First-principles data

## RbBaPaO₄ (I4mm)
DFT (r2SCAN) results
V/N: 19.1 A^3/atom

## Cu₃Sn (Cmcm)
DFT (r2SCAN) results
V/N: 14.0 A^3/atom
measured: volume = 14.29 Å³/atom (293 K, diffraction)

## NaTlCl₄ (I4₁/a)
r2SCAN+rVV10 results
V/N: 25.9 A^3/atom

## Cu₂GeSe₄ (I-42m)
DFT (r2SCAN) results
V/N: 22.6 A^3/atom

## Ti₂V₄Al₃ (C2/m)
DFT (r2SCAN) results
V/N: 15.2 A^3/atom

## Cs₃Ga₂As₃ (P2₁/m)
r2SCAN+rVV10 results
V/N: 31.8 A^3/atom

## LaPoF (P6₃/mmc)
DFT (r2SCAN) results
V/N: 25.5 A^3/atom

## C₄₀H₂₄S₂ (P-1)
r2SCAN+rVV10 results
V/N: 10.0 A^3/atom
measured: volume = 10.57 Å³/atom (200 K, diffraction)

## SrPd₂Al₃ (Cmcm)
DFT (r2SCAN) results
V/N: 19.4 A^3/atom

## Th₃AuC (Cmcm)
DFT (r2SCAN) results
V/N: 24.7 A^3/atom

## Ca₆Ag₁₆N (Im-3m)
DFT (r2SCAN) results
V/N: 20.4 A^3/atom
measured: volume = 20.36 Å³/atom (diffraction)

## C₁₉H₁₈ClNO (P-1)
r2SCAN+rVV10 results
V/N: 9.2 A^3/atom

## K2C2O4 (Pbam)
DFT (r2SCAN) results
V/N: 14.2 A^3/atom
measured: volume = 14.35 Å³/atom (diffraction)

## Mo₂MnGaN (P4/mmm)
DFT (r2SCAN) results
V/N: 13.1 A^3/atom

## Rb₂NaIrCl₆ (P-3m1)
r2SCAN+rVV10 results
V/N: 26.9 A^3/atom

## CrTi2Se6 (C2/m)
r2SCAN+rVV10 results
V/N: 22.0 A^3/atom

## NpPuO₆Br₂ (C2/m)
r2SCAN+U results
V/N: 21.2 A^3/atom

## BiCu₂Br₆ (P-1)
r2SCAN+U+rVV10 results
V/N: 29.2 A^3/atom

## In₃S₄ (Fd-3m)
DFT (r2SCAN) results
V/N: 24.1 A^3/atom
measured: volume = 22.02 Å³/atom (diffraction)

## Sr₈SnBi₅ (I-4)
r2SCAN+rVV10 results
V/N: 37.0 A^3/atom

## RbLiPaCl6 (P-31c)
r2SCAN+rVV10 results
V/N: 31.3 A^3/atom

## CaPtZn₂ (Cmcm)
DFT (r2SCAN) results
V/N: 18.9 A^3/atom

## ScRu₂Ge₂ (I4/mmm)
DFT (r2SCAN) results
V/N: 16.8 A^3/atom

## Pd₂VTe₄ (C2/m)
DFT (r2SCAN) results
V/N: 23.7 A^3/atom